DFT results

According to PBE, zinc-blende ClNa has an E_f of -1.78 eV per atom. Experiment gives ClNa (phase not stated) a formation enthalpy of -411 kJ/mol (standard enthalpy).
At the r2SCAN+rVV10 level, LaOSe in I4₁/acd shows an E_f of -2.87 eV per atom.
At the r²SCAN level, NbNiTe₆Zr₂ in P1̄ shows an E_f of -0.80 eV per atom.
According to PBE, Cl₇Co₂Cr in Cmcm has an E_f of -0.81 eV per atom.
At the r²SCAN level, WC-type NTa shows an E_f of -1.34 eV per atom. Experiment gives NTa (phase not stated) a formation enthalpy of -58.2 kcal/mol (298 K).
At the r²SCAN level, BBa₂C₃N₃ in P2₁/m shows an E_f of -0.47 eV per atom.
At the HSE06 level, CsLi₂NbSe₄ in P4̄2m shows an E_f of -1.19 eV per atom.
According to r²SCAN, Re₂Y in Fd3̄m has an E_f of -0.20 eV per atom. In experiments on Re2Y (P63/mmc), the formation enthalpy is -32.45 kcal/mol, or -0.4691 eV/atom (298 K).
According to r²SCAN, CsFeMnS₃ in C222₁ has an E_f of -1.08 eV per atom.
According to r²SCAN, Al₂O₇SrY₂ in I4/mmm has an E_f of -3.55 eV per atom.
According to PBE, GaIr₂Nb in P6₃/mmc has an E_f of -0.48 eV per atom.
According to r²SCAN, L12 Al₃V in Pm3̄m has an E_f of -0.20 eV per atom. Measurements on Al3V (I4/mmm) find a formation enthalpy of -111 kJ/mol, or -0.288 eV per atom (at 298 K, by calorimetry).
At the r²SCAN level, MnO₂Se₃U₂ in I4/mmm shows an E_f of -2.22 eV per atom.
At the PBE level, Cs12S5F2 in Cmmm shows an E_f of -1.35 eV per atom.
According to r²SCAN, Hf₅Pb in P6̄2m has an E_f of 0.00 eV per atom.
According to r2SCAN+rVV10, F₂H₂Na₂O₁₀S₃ in C2 has an E_f of -1.66 eV per atom.
At the r²SCAN level, CISc₂ in P6₃/mmc shows an E_f of -0.90 eV per atom.
At the r²SCAN level, CaHgIn₇Sr in P4mm shows an E_f of -0.36 eV per atom.
According to PBE, B2 CoTi in Pm3̄m has an E_f of -0.40 eV per atom. Experimentally, it has a formation enthalpy of -82.6 kJ/mol (298 K, direct synthesis calorimetry).
According to HSE06+D3, F₃LiSn in R3̄ has an E_f of -2.60 eV per atom.
According to PBE, AlFe₃La in P4/nmm has an E_f of -0.08 eV per atom.
At the r²SCAN level, Na2MoPdAs2 in Pccm shows an E_f of -0.51 eV per atom.
At the HSE06 level, PbHfO3 in R3c shows an E_f of -2.57 eV per atom.
According to r2SCAN+D4, O₂Te in P2₁2₁2₁ has an E_f of -1.10 eV per atom. In the lab, O2Te (P41212) shows a formation enthalpy of -77.58 kcal/mol (291 K).
According to r2SCAN+U, Na2Fe2F7 in Imma has an E_f of -2.76 eV per atom.
According to r²SCAN, InPt₅Si in P4/mmm has an E_f of -0.60 eV per atom.
According to PBEsol, NdSbTe in P4/nmm has an E_f of -1.21 eV per atom.
At the r2SCAN+U level, Fe₂Li₂MoO₅ in Cm shows an E_f of -1.84 eV per atom.
According to r²SCAN, Mn₂SiTaTi₄ in I4/mcm has an E_f of -0.23 eV per atom.
According to r2SCAN+rVV10, AlSeI in P21/m has an E_f of -0.88 eV per atom.
At the r2SCAN+D4 level, H2Cl2O5 in Cm shows an E_f of -0.24 eV per atom.
According to r2SCAN+U, Ba₅Mn₃O₁₂ in R3̄m has an E_f of -2.45 eV per atom.